First-principles data

Q: What does r²SCAN+D3 give for In(OH)3 (indium trihydroxide) (R-3, no. 148)?
A: The enthalpy of formation is -1.40 eV/atom.
Experimentally, In(OH)3 (Im-3) has a formation enthalpy of -895 kJ/mol (298 K).

Task: estimate the GGA-PBE result for KB3O5 (P21/c).
Answer: enthalpy of formation -2.42 eV/atom
Experiment gives K2B6O10 (phase not stated) a formation enthalpy of -1107.4 kcal/mol, or -2.6679 eV/atom (polycrystal, 298 K, solution calorimetry).

Task: estimate the r²SCANh result for type-I clathrate Ba4Cu3Ge20.
Answer: enthalpy of formation -0.32 eV/atom

Q: What does BEEF-vdW give for KYbW2O8 (potassium ytterbium double tungstate) (C2/c, no. 15)?
A: The enthalpy of formation is -2.42 eV/atom.

Q: What does AM05 give for BeI2 (beryllium diiodide) (I41/acd, no. 142) (remark: it relaxed far from the starting structure)?
A: The enthalpy of formation is -0.54 eV/atom.
Experimentally, BeI2 (phase not stated) has a formation enthalpy of -192.5 kJ/mol (298.15 K).

Q: What does vdW-DF-cx give for Y5Pb3 (P63/mcm)?
A: The enthalpy of formation is -0.65 eV/atom.
As measured, it has a formation enthalpy of -535.2 kJ/mol (direct isoperibol calorimetry).

Task: estimate the r²SCAN+D3 result for CsErZnTe3 (Cmcm).
Answer: enthalpy of formation -1.29 eV/atom

Q: What does r²SCAN0 give for NaCl-type holmium(III) nitride?
A: The enthalpy of formation is -2.05 eV/atom.
Experimentally, HoN (Fm-3m) has a formation enthalpy of -356 kJ/mol (rock salt).

Q: What does RPBE give for CaTiSiO5 (calcium titanosilicate) (C2/c, no. 15)?
A: The enthalpy of formation is -2.87 eV/atom.
In experiments on CaTiSiO5 (titanite, P21/c), the formation enthalpy is -2601.4 kJ/mol (298.15 K).

Task: estimate the HSE result for layered perovskite strontium pyroniobate (Cmc21, no. 36).
Answer: enthalpy of formation -3.03 eV/atom

Q: What does optB88-vdW give for CsCl-type TiRu?
A: The enthalpy of formation is -0.78 eV/atom.
Experiment gives it a formation enthalpy of -154 kJ/mol (calorimetry).

Q: What does RPBE give for α-alane (aluminum trihydride)?
A: The enthalpy of formation is 0.06 eV/atom.
Measurements on AlH3 (R-3c) find a formation enthalpy of -12 kJ/mol (hexagonal, 298.15 K).

Q: What does RPBE give for chalcopyrite AgFeSe2?
A: The enthalpy of formation is -0.18 eV/atom.

Q: What does r²SCAN+rVV10, corrected for spin-orbit coupling give for zinc-blende GaSb (F-43m)?
A: The enthalpy of formation is -0.20 eV/atom.
Experimentally, GaSb (F-43m) has a formation enthalpy of -42 kJ/mol (cubic).

Task: estimate the r²SCAN+rVV10 result for rock-salt LaN (Fm-3m).
Answer: enthalpy of formation -1.58 eV/atom
When LaN (Fm-3m) is measured, the formation enthalpy is -71.5 kcal/mol (298 K).

Task: estimate the vdW-DF2 result for zircon (ZrSiO4).
Answer: enthalpy of formation -3.39 eV/atom
Measurements on ZrSiO4 (I41/amd) find a formation enthalpy of -2033.4 kJ/mol (zircon).

Q: What does r²SCAN give for NbPt3 (P21/m, no. 11)?
A: The enthalpy of formation is -0.73 eV/atom.

Q: What does HSE06, corrected for spin-orbit coupling give for full-Heusler Ni2TiSn?
A: The enthalpy of formation is -0.50 eV/atom.
When it is measured, the formation enthalpy is -187 kJ/mol (298 K, direct reaction calorimetry).

Q: What does GGA-PBE give for zircon-type neodymium orthovanadate?
A: The enthalpy of formation is -3.00 eV/atom.

Q: What does AM05 give for LiSrAl3N4 (P-1)?
A: The enthalpy of formation is -1.13 eV/atom.

Q: What does r²SCAN+rVV10 give for layered LiVO2 (R-3m, no. 166)?
A: The enthalpy of formation is -2.59 eV/atom.

Q: What does r²SCANh give for Ir2S3 (Pbcn)?
A: The enthalpy of formation is -0.57 eV/atom.
As measured, Ir2S3 (Pbcn) has a formation enthalpy of -234 kJ/mol.

Q: What does r²SCAN give for cubic silicon diphosphate (Pa-3, no. 205)?
A: The enthalpy of formation is -2.47 eV/atom.

Task: estimate the LAK result for rock-salt EuTe (Fm-3m).
Answer: enthalpy of formation -1.77 eV/atom
Experimentally, it has a formation enthalpy of -389.9 kJ/mol (rock-salt, 298 K).